DFT results

Sr2ScTaO6 in P21/c by r²SCAN -> V/N 13 Å³/atom
Zn2TiO4 in Imma by r²SCAN -> V/N 11 Å³/atom [observed: Zn2TiO4 (P4322): volume = 10.81 Å³/atom (diffraction)]
Ag3Pd2Sr in P6/mmm, #191 by r²SCAN -> V/N 20 Å³/atom
Nb3Al2N in P4132 by r²SCAN -> V/N 14 Å³/atom
BaRh2Si2 in P21/c by r²SCAN -> V/N 20 Å³/atom
MgSnC2O6 in R-3, #148 by optB86b-vdW -> V/N 11 Å³/atom
GeAs4S7 in P-3m1 by HSE06+D3 -> V/N 19 Å³/atom
YCsP4O12 in C2/c, #15 by r2SCAN+rVV10 -> V/N 13 Å³/atom
CaSnO3 in Pnma by r2SCANh -> V/N 12 Å³/atom [observed: volume = 12.42 Å³/atom (diffraction)]
Zn2MgN2 in P-3m1, #164 by rev-vdW-DF2 -> V/N 11 Å³/atom
pyrite-type GeN2 by r²SCAN -> V/N 9 Å³/atom
SnCs2Te2Se in C2/m, #12 by r2SCAN+rVV10 -> V/N 44 Å³/atom
Co3O5B ludwigite by r2SCANh -> V/N 9 Å³/atom [observed: volume = 9.17 Å³/atom (diffraction)]
Y5Ge3 in P63/mcm, #193 by r²SCAN -> V/N 25 Å³/atom
kesterite ZnAg2SiSe4 by r²SCAN -> V/N 24 Å³/atom
Sn4Ni2Co in C2/m, #12 by GGA-PBEsol -> V/N 17 Å³/atom
CdCu2Y2 in Cmmm, #65 by r²SCAN -> V/N 21 Å³/atom
CuRb4Si2O7 in P-1, #2 by r2SCAN+U -> V/N 19 Å³/atom
PrLiTe in P4/nmm, #129 by r²SCAN -> V/N 26 Å³/atom
AuLaCaSi3 in Fmmm, #69 by r²SCAN -> V/N 22 Å³/atom
RbAuS2O8 in P-1, #2 by HSE06+D3 -> V/N 14 Å³/atom [observed: volume = 14.54 Å³/atom (diffraction)]
AlBiTeO6 in P312, #149 by r2SCAN+rVV10 -> V/N 12 Å³/atom
InMg2CuSe4 in Pmn21, #31 by r²SCAN -> V/N 25 Å³/atom
K3Sb in P63/mmc by HSE06+D3 -> V/N 39 Å³/atom [observed: volume = 42.02 Å³/atom (diffraction)]